Simulation summary

double perovskite barium nickel tungstate by DFT (LDA) => volume 12.4 Å³/atom [measured: volume = 13.12 Å³/atom (diffraction)]
Ag8SnSe6 (Pmn21, orthorhombic) by vdW-DF2 (remark: it relaxed far from the starting structure) => volume 27.1 Å³/atom [measured: volume = 22.80 Å³/atom (diffraction)]
NaCl-type thorium mononitride by B3LYP => volume 17.6 Å³/atom [measured: volume = 17.07 Å³/atom (diffraction)]
K3Ta2AsS11 (Cc, monoclinic) by LAK => volume 25.7 Å³/atom [measured: volume = 24.22 Å³/atom (100 K, diffraction)]
Mn2ZnAs2 (P-3m1, trigonal) by SCAN => volume 18.3 Å³/atom [measured: volume = 19.13 Å³/atom (diffraction)]
nickelphosphide (trinickel phosphide) by DFT (LDA) => volume 10.2 Å³/atom [measured: volume = 10.98 Å³/atom (diffraction)]
C15 LaPt2 by DFT-PBEsol => volume 19.4 Å³/atom [measured: volume = 19.43 Å³/atom (diffraction)]
Tl2CdSnSe4 (I-42m, tetragonal) by r2SCAN+D4 => volume 29.1 Å³/atom
magnesium bromide (P-3m1, trigonal) by HSEsol => volume 27.8 Å³/atom
dicalcium ferrite (Pnma, orthorhombic) by BEEF-vdW => volume 12.8 Å³/atom [measured: volume = 12.46 Å³/atom (diffraction)]
orthorhombic zinc monoantimonide by SCAN => volume 23.9 Å³/atom [measured: volume = 24.41 Å³/atom (diffraction)]
brucite (magnesium dihydroxide) by RPBE (remark: it relaxed far from the starting structure) => volume 10.8 Å³/atom [measured: volume = 8.15 Å³/atom (diffraction)]